KO4Cl [F-43m] was studied in SevenNet-0+D3(BJ) (machine-learned potential), where its volume equals 17.5 A^3/atom. As measured, it has a volume of 17.37 Å³/atom (diffraction). Within DFT (PBEsol), rock-salt gallium arsenide is found to have a volume of 18.8 A^3/atom. When GaAs (F-43m) is measured, the volume is 22.59 Å³/atom (diffraction). LiLaTi2O6 [I-42m] (at 1.5 GPa) was studied in DFT (PBE), where its volume equals 11.4 A^3/atom. Within r2SCAN meta-GGA, tetragonal TiRh is found to have a volume of 14.8 A^3/atom. Experimentally, it has a volume of 14.60 Å³/atom (diffraction). Within r2SCAN meta-GGA, HfZr2TiN4 [Pmm2] is found to have a volume of 11.3 A^3/atom. Within PET-OMat-S (machine-learned potential), CaNiSi₂O₆ clinopyroxene is found to have a volume of 11.3 A^3/atom. In the lab, CaNiSi2O6 (C2/c) shows a volume of 10.89 Å³/atom (diffraction). cubic strontium manganite (under 4.5 GPa pressure) was studied in MACE-MPA-0 (machine-learned potential), where its volume equals 11.3 A^3/atom. In the lab, SrMnO3 (P63/mmc) at ambient pressure shows a volume of 11.64 Å³/atom (diffraction). Mg₃ZnCd₂S₃Se₃ [Cm, #8] (-3% axial strain in the [010] direction) was studied in r2SCAN meta-GGA, where its volume equals 24.4 A^3/atom. LaIrSi₃ [I4mm, #107] (-1% biaxial strain parallel to (001)) was studied in DFT (PBEsol), where its volume equals 17.5 A^3/atom. In experiments on unstrained LaIrSi3 (I4mm), the volume is 17.99 Å³/atom (diffraction). NbWMoS₆ [Cm, #8] was studied in GFN1-xTB (tight binding), where its volume equals 16.7 A^3/atom. Within MACE-MPA-0 (machine-learned potential), HfTiSe₄ [R3̄m, #166] (under 6 GPa pressure) is found to have a volume of 19.6 A^3/atom. Within SevenNet-0 (machine-learned potential), Hf₃Nb₃CrN₇ [Cm, #8] (+1.5% biaxial strain parallel to (010)) is found to have a volume of 11.3 A^3/atom.